DFT results

NaAlSe₂ (C2)
functional: PBEsol
bulk modulus K: 11 GPa

3R-MoSSe (R3m), +1.5% biaxial strain in the (0001) plane
functional: rev-vdW-DF2
computed direct band gap: 1.450 eV

KGaAsH (P3m1)
functional: r2SCAN
computed direct band gap: 1.492 eV

Rh₃AuAl₄ (P4/mmm)
functional: WC
DOS within ~0.2 eV of EF: 0.269 states/eV per atom

Sr₂HgP₂ (I4/mmm)
functional: BLYP
second-order elastic constant C44: -4.18 GPa

MgScTi (P4/nmm)
functional: MACE-MPA-0 (machine-learned potential)
average volume per atom: 21 A^3/atom

YScGeO₅ (C2/c)
functional: r2SCAN
theoretical density: 4.705 g/cm^3
⟨dNN⟩: 1.858 Å
lattice parameter a: 6.730 Å
cell length b: 9.060 Å
length of lattice vector c: 7.178 Å
lattice angle β of the conventional cell: 112.5 °

SrZnO2 (Cmcm)
functional: optB88-vdW
computed direct band gap: 2.147 eV
expt.: SrZnO2 (Pnma): band gap 3.95 eV (nanostructure, optical absorption edge)

YScAg2 (P4/mmm)
functional: LDA
average volume per atom: 20 A^3/atom

BaLaCd₂Zn₂ (P3̄m1)
functional: HSE06
average volume per atom: 29 A^3/atom

Fe₃Ga (Immm), +2% uniaxial strain along [010]
functional: PET-OMat-S (machine-learned potential)
lowest optical phonon frequency at Γ (imaginary shown as negative): 134.2 cm-1

3R-CuAlO₂, -0.8% uniaxial strain along [11-20]
functional: r2SCAN+D4
low-frequency dielectric constant: 9
expt.: unstrained CuAlO2 (R-3m): static permittivity 9.3 (single crystal, in the basal plane, infrared reflectance and fringe fit)

Li₂PdGa (F4̄3m)
functional: HISS
DOS within ~0.2 eV of EF: 0.295 states/eV per atom
mean magnitude of the group velocity on the Fermi surface: 10.73 10⁵ m/s

Ag₃TeO₄F (P4̄3m)
functional: PBEsol
average volume per atom: 15 A^3/atom

Rh₃P₂ (P4̄m2)
functional: r2SCAN+SOC
enthalpy of formation: -0.8 eV/atom

Ni2CuAl2 (P3m1)
functional: EAM (force field)
average volume per atom: 15 A^3/atom